Computed values

Crystal  Space group  Case  Theory  Remark  Result  measured
CsC2As  Cmcm  -  DFT-r2SCAN  -  total magnetic moment per atom 0.0 μB/atom  -
magnesium dodecahydro-closo-dodecaborate  R-3  -  DFT-r2SCAN  -  total magnetic moment per atom 0.0 μB/atom  -
Sc8La8SbAsSe12S8Br2 (10-2) surface  P1  -  DFT-r2SCAN  -  surface energy per unit area 0.7 J m-2  -
ordered Ga0.5Al0.5Sb  Pmm2  H at an interstitial site (H_i)  r2SCAN, against HSE06's band edges  -  donor CTL below the CB minimum 0.82 eV; defect acceptor level above the valence band edge 0.40 eV; depth ΔE of the deepest defect level from the closer of Ec and Ev 0.40 eV; defect formation energy of interstitial hydrogen in the +1 charge state for EF at the top of the valence band 1.50 eV  -
TiVO3 (titanium vanadium oxide)  R3c  (01-12) facet  r2SCAN+U  may be polar  surface energy per unit area 1.4 J m-2  -
AlBeZn3AsS4  P2_1  -  DFT-r2SCAN  -  crystallographic density Dx 3.79 g cm⁻³; ΔE vs. competing phases 31 meV/atom; cohesive energy (E_coh) 3.58 eV atom⁻¹  -
ScGaB2O6  R-3  -  DFT-r2SCAN  -  incompressibility 194 GPa  -
CsAgHfTe2S  P21/m  -  r2SCAN+rVV10  -  E_f -1.1 eV atom⁻¹  -
Sc8Gd7SrHO15  Cm  -  DFT-r2SCAN  -  E_f -2.9 eV atom⁻¹  -
Be2GaPN4  Pmn21  -  an optimally tuned hybrid (PBE-based, with a spin-orbit correction)  -  theoretical Eg^dir − Eg (optimally tuned hybrid) 0.16 eV  -
WB2S4 (01-13) surface  P3m1  -  r2SCAN+rVV10  may be polar  surface energy per unit area 1.0 J m-2  -
NiCu35Ge4 (nickel copper germanide)  Pmm2  -  DFT-PBEsol  -  incompressibility 161 GPa  -
ScRu2Si2 (scandium ruthenium silicide)  I4/mmm  -  r2SCAN+rVV10  -  modulus of elasticity in shear 73 GPa; elastic modulus 192 GPa  -
LiTl11Pa4F32 (lithium thallium protactinium fluoride)  Cm  (111) facet  DFT-r2SCAN  -  surface energy per unit area 0.2 J m-2  -
Ag2GeSeS2 (100) surface  Cmc2_1  -  HSE06, as a correction to r2SCAN+rVV10  -  IP_HSE06 6.06 eV; EA (HSE06, most stable surface) 4.59 eV  -
BiGe3Te4  Pm  -  optB86b-vdW  -  total magnetic moment per atom 0.0 μB/atom  -
PdAl2Br8 (palladium aluminum bromide)  C2/m  -  r2SCAN+rVV10  -  crystallographic density Dx 3.88 g cm⁻³; ΔE vs. competing phases 14 meV/atom; cohesive energy (E_coh) 3.16 eV atom⁻¹  -
Pb2BiTe4 (lead bismuth telluride)  R-3m  -  RPBE  on (0001)  zero-charge potential calculated with the RPBE functional 0.60 V; Cdl (RPBE) 15.9 μF/cm²  -
Al3LiNaSbTe4  P1  -  r2SCAN+rVV10  -  modulus of elasticity in shear 13 GPa; elastic modulus 35 GPa  -
ordered Ge0.6875Si0.3125O2  Cmmm  -  DFT-r2SCAN  -  energy of the next band above the CBM at the same k-point, relative to the CBM 0.79 eV; smallest energy separation to the next band among states near the valence band maximum 0.02 eV; effective hole mass mh* along the direction of smallest mass 1.21 m_0; hole effective mass in the heaviest direction 3.30 m_0; energy separation between the VBM and the opposite-spin valence band edge 0.00 eV; vertical energy spacing from the valence band edge to the next band below 0.16 eV  -
high-temperature barium germanate  -  -  DFT-r2SCAN  -  self-trapping energy for holes 0.88 eV; self-trapped hole level depth 2.21 eV  -
ZnGa2Cl4 (zinc gallium chloride)  P2_1/c  -  r2SCAN+rVV10  -  self-trapping energy for holes 1.46 eV; self-trapped hole level depth 3.02 eV  -
K3CuTe2  R-3c  -  r2SCAN+rVV10  -  E_f -0.9 eV atom⁻¹  -
AuAlS2 (gold aluminum sulfide)  P6_3/mmc  -  DFT-r2SCAN  -  crystallographic density Dx 6.17 g cm⁻³; cohesive energy (E_coh) 4.09 eV atom⁻¹  -
In2AlI5 (indium aluminum iodide)  C2/m  -  DFT-HSE06  -  theoretical min. direct gap 3.15 eV; theoretical band gap including spin-orbit coupling 3.01 eV  -
KCr4S8  R-3m  -  DFT-r2SCAN  the magnetic order is undecided  total magnetic moment per atom 0.0 μB/atom  -
Ba2WRe2O12 (barium tungsten rhenium oxide)  P-1  -  DFT-r2SCAN  -  modulus of elasticity in shear 13 GPa; elastic modulus 34 GPa  -
Ba3(BO3)2  R-3c  -  G0W0@r2SCAN  -  min. Eg^dir (G0W0, r2SCAN start) 6.92 eV; ΔEg (direct minus fundamental, G0W0 from r²SCAN) 0.03 eV  -
InAgGeS4 (120) surface  Pna2_1  -  DFT-r2SCAN  perhaps lowered by a distortion  surface energy per unit area 0.4 J m-2  -
KYMnWO6  P21  -  DFT-HSE06  -  atomic volume 14 Å3/atom  -
DyAl2Si2 (dysprosium aluminum silicide)  P-3m1  -  r2SCAN+rVV10  -  atomic volume 20 Å3/atom  volume 19.93 Å³/atom (diffraction)
Rh2O3  R-3c  -  DFT-HSE06  -  theoretical bandgap energy 2.5 eV  band gap 1.4 eV (I)